Calculated properties

crystal, space group, system, method, remark, volume [Å³ per atom], experiment
ordered CdS₀.₅Se₀.₂₅Te₀.₂₅, "R3m, rhombohedral", -, PBEsol, -, 27.7, -
HfRu₂P₂, "I4/mmm, tetragonal", -, HSE06, -, 14.3, -
Sc₂PdCuAl₄, "Amm2, orthorhombic", -, r²SCAN, -, 16.7, -
In5As2Sb3, R3m, +0.75% biaxial strain in the (11-20) plane, PET-OMAD-S (machine-learned potential), -, 32.3, -
NbMo₂, "Cmcm, orthorhombic", pressure: 2 GPa, SevenNet-l3i5 (machine-learned potential), -, 16.5, -
Ruddlesden-Popper Ba₂SnO₄, "I4/mmm, tetragonal", -1% uniaxial strain parallel to [001], r²SCAN, -, 16.4, unstrained Ba2SnO4 (I4/mmm): volume = 16.17 Å³/atom (diffraction)
Zr2O, Pnnm, -, PBEsol, -, 15.4, -
YZn₃Co₂, "Cmmm, orthorhombic", -, r²SCAN, -, 15.3, -
Zr₂MoPt, "Fm3̄m, cubic", -, LDA, -, 17.5, -
ordered Al₀.₂₅In₀.₅Ga₀.₂₅P₀.₂₅Sb₀.₇₅, "Pm, monoclinic", -, SCAN+rVV10, -, 29.2, -
fluorite-type LaH₂, -, biaxially strained by +1% in the (110) plane, r²SCAN, -, 15.4, unstrained LaH2 (Fm-3m): volume = 15.00 Å³/atom (diffraction)
LaInSi₂, "P3̄m1, trigonal", biaxially strained by -4.5% in the (112̄0) plane, PBEsol, -, 21.9, -
KZn2BO3Cl2, R32, -, MS-B86bl, -, 22.2, -
ordered Zn₀.₅Hg₀.₅C₂N₂Se₁.₅S₀.₅, "P1, triclinic", -, MACE-MPA-0 (machine-learned potential), doubtful: it relaxed to a cell whose proportions differ from the given one's by over 8%, 25.0, -
ZnZrF6, R-3, -, HSE06, -, 16.4, -
ScAlN2, R3m, at 16 GPa, LDA, -, 11.1, -